Simulation summary

Calculations on a neutral barium vacancy (V_Ba) in Ba₂MgSr₈ in P4/mmm (33-atom cell, from the pure elements) with r2SCAN yield an E_f of 1.1 eV.
With r2SCAN, we obtain for cobalt replacing iron (Co_Fe) (site 3 of 3) in Al₂Fe₃W₂ in R3m (1 in 12) (remark: doubtful) a unit-cell parameter a of 4.057 Å, a length of lattice vector c of 19.68 Å, a mean distance between the dopant and its 14 nearest neighbours of 2.658 Å and a change in cell volume per atom of 0.528 %.
Calculations on Au₅Cu in P2/m with PBEsol yield an average volume per atom of 16 Å³/atom.
With PBEsol, we obtain for a neutral Sc-on-Al antisite (12-fold site) in ScFeAl5 in P4/mmm (28-atom cell) (remark: doubtful: the average over energy may be far from the value at the Fermi level itself, and can even change the other way) a density of states N(E) averaged over approximately EF ± 0.4 eV of 0.523 states/eV per atom.
Calculations on Ga₃InPSb₃ in P1 with HSE06 (remark: doubtful: it includes the strain energy of another functional's geometry) yield an enthalpy of formation of -0.2 eV atom⁻¹.
With PET-MAD-S 1.6 (machine-learned potential), we obtain for Ta3AlC in Cmcm an enthalpy of formation of -0.5 eV atom⁻¹.
Calculations on a (11-20) film of RbNaTlBi (about 11 Å thick (on the ordered crystal's own axes)) with HSE12s yield an EA of 2.2 eV.
Calculations on GeO₈Sn₃ in Cm with PBEsol+D3(BJ) yield a calculated maximum gap around the Fermi energy of 2.070 eV and a calculated HOMO-LUMO gap of 2.070 eV.
With HSE06, we obtain for Zn substituting for Al in Ti6Al2N in P-3m1 (1 in 6) a substitution energy of 0.8 eV.
Calculations on N₄V₂Zr in Cmcm with r2SCAN+D3(BJ) yield an average volume per atom of 10 Å³/atom.
Calculations on a neutral platinum-on-scandium antisite (Pt_Sc) in Ga₅PtSc₃ in P-62m (27-atom cell) with MS-PBEl yield a density of states N(E) averaged over approximately EF ± 0.4 eV of 0.361 states/eV per atom.
With PBEsol, we obtain for Co₆NiPd in Pmm2 a density of states N(E) averaged over approximately EF ± 0.4 eV of 1.005 states/eV per atom, a spin polarization P close to the Fermi level of -56.54 %, a largest single-site spin moment (m_max) of 1.706 Bohr magnetons and a ΔE_mix vs. P-6m2 Co₃Ni and P-6m2 Co₃Pd of 0.752 meV atom⁻¹.
With SevenNet-0 (machine-learned potential), we obtain for a Pd₆ScSn₂(10-10) slab in P-62m (6.5 Å film) a surface energy of 1.0 J m-2.
Calculations on zinc replacing aluminum (Zn_Al) (site 3 of 3) in AgAl₄Au₃Sr₂ in C222 (1 in 12) with r2SCAN+SOC yield a density of states N(E) averaged over approximately EF ± 0.4 eV of 0.456 states/eV per atom.
Calculations on AlGaPSb in Cm with PBEsol (remark: doubtful: the gap is so narrow that the bands may be inverted) yield a harmonic mean of the directional hole effective masses of 0.207 m0.
Calculations on a CrN₅Nb₂Ta₂(110) slab in I4mm (4.3 Å film) with r2SCAN+rVV10 (remark: not the ground state) yield a density of states N(E) averaged over approximately EF ± 0.2 eV of 0.468 states/eV per atom, a spin polarization P close to the Fermi level of 8.45 % and a largest single-site spin moment (m_max) of 2.877 Bohr magnetons.
With PBEsol, we obtain for a neutral aluminum vacancy (V_Al) (site 1 of 2) in Al₂Hf₃O₁₂Sr₃ in R3 (40-atom cell) a total magnetization of the cell of 3 Bohr magnetons and a largest single-site spin moment (m_max) of 0.449 Bohr magnetons.
With HSE06, we obtain for a C₂GeNb₄Sb(11-20) slab in P-6m2 (8.2 Å film) a density of states N(E) averaged over approximately EF ± 0.2 eV of 0.554 states/eV per atom.
With r2SCAN, we obtain for an AgAu₂Nb(11-20) slab in R3m (8.7 Å film) a density of states N(E) averaged over approximately EF ± 0.2 eV of 0.598 states/eV per atom.
Calculations on a neutral Sr interstitial in SrRu2GeAs in I4mm (25-atom cell) with rev-vdW-DF2 yield a density of states N(E) averaged over approximately EF ± 0.4 eV of 0.415 states/eV per atom.
Calculations on a F₆RaSr₂(100) slab in I4/mmm (4.2 Å film) with HLE16 yield an EA of 1.3 eV.
With PBEsol, we obtain for a BiO₂Sc₂(101) slab in I4/mmm (10.5 Å film) an electron work function of 2.8 eV.
Calculations on Ru5Ni3Ir3Co in Imm2 with r2SCAN yield an average volume per atom of 13 Å³/atom.
Calculations on double perovskite La₂NaO₆Ru with r2SCAN (remark: not the ground state) yield a largest single-site spin moment (m_max) of 1.773 Bohr magnetons. Measurements on La2NaO6Ru (P21/c) find an ordered moment of 1.87 μB (monoclinic double perovskite, for Ru, 4 K, neutron powder diffraction).